DFT results

| compound | symmetry | system | measured | method | remark | result |
|---|---|---|---|---|---|---|
| PdCuAsO | P4/nmm | - | - | MACE-MPA-0 (machine-learned potential) | - | shear modulus (Hill average) 14.03 GPa; Young's modulus (Hill average) 38.69 GPa; elastic constant C11 113.4 GPa; elastic constant C12 79.83 GPa; elastic constant C13 33.47 GPa; elastic constant C33 45.90 GPa |
| double perovskite La2CoPtO6 | - | - | ordered moment = 2.8 μB (monoclinic double perovskite, for Co, 12 K, neutron powder diffraction) | PBEsol | - | shear modulus (Hill average) 42.89 GPa; Young's modulus (Hill average) 119.1 GPa; largest spin moment on one atom 2.356 μB; Poisson's ratio (Hill average) 0.388; longitudinal speed of sound in a polycrystal 5.253 km/s; transverse speed of sound in a polycrystal 2.247 km/s |
| monoclinic Ba2LaTaO6 | C2/m | Cs_Ba, 1 of 8 replaced | - | PBEsol | - | net spin moment of the cell 0.993 μB; largest spin moment on one atom 0.055 μB |
| hexagonal SmAgPb | P6_3mc | - | - | PBEsol+SOC | - | largest spin moment on one atom 5.414 μB; largest orbital moment on one atom, in size 2.056 μB |
| SrY4Se5 | C2/m | (110) surface, 7.7 Å film | - | rVV10 | - | density of states within about 0.2 eV of the Fermi level 0.650 states/eV per atom |
| ZnSc2Se4 spinel | - | - | - | r2SCAN | - | hole mass (harmonic mean over directions) 0.341 m_e |
| Cu3Au-type PdCu3 | - | Sn_Pd, 1 of 8 replaced | - | r2SCAN+SOC | - | density of states within about 0.4 eV of the Fermi level 0.274 states/eV per atom |
| Sr2ZnO2I2 | - | atomically thin sheet | - | HSE06 | - | theoretical widest gap near the Fermi level 3.179 eV; theoretical gap between filled and empty levels 3.179 eV |
| rhombohedral Mg4Cu2Zn (0001) | R-3m | t_film = 14.1 Å | - | LDA | - | theoretical band gap 0.00 eV |
| rhombohedral Ba4TiRu3O12 | R-3m | - | - | PBEsol | - | density of states within about 0.4 eV of the Fermi level 0.448 states/eV per atom; spin polarisation near the Fermi level -14.61 %; largest spin moment on one atom 0.660 μB |
| monoclinic TaMoS3Te | Pm | - | - | r2SCAN+D3(BJ) | - | density of states within about 0.4 eV of the Fermi level 0.323 states/eV per atom |
| orthorhombic ScAu3 | Pmmn | - | - | r2SCAN | - | formation energy -0.69 eV/atom |
| hexagonal close-packed Ru (10-11) | - | t_film = 10.2 Å | - | r2SCAN+D3(BJ)-ATM | - | density of states within about 0.2 eV of the Fermi level 1.016 states/eV per atom |
| tetragonal TiSiO4 | P-42_1m | - | - | rigid-ion Morse (force field) | without LO-TO splitting | highest zone-center phonon frequency 962 cm-1 |
| monoclinic CdZn4Se2Te3 | Cm | Bi_Te (next to 3 Cd and 1 Zn), 1 of 9 replaced | - | SevenNet-l3i5 (machine-learned potential) | - | substitution energy 1.45 eV |
| monoclinic Ba2CN2BrI | Cm | S_N (site 1 of 2), 1 of 8 replaced | - | mTASK | - | net spin moment of the cell 0.998 μB; largest spin moment on one atom 0.267 μB |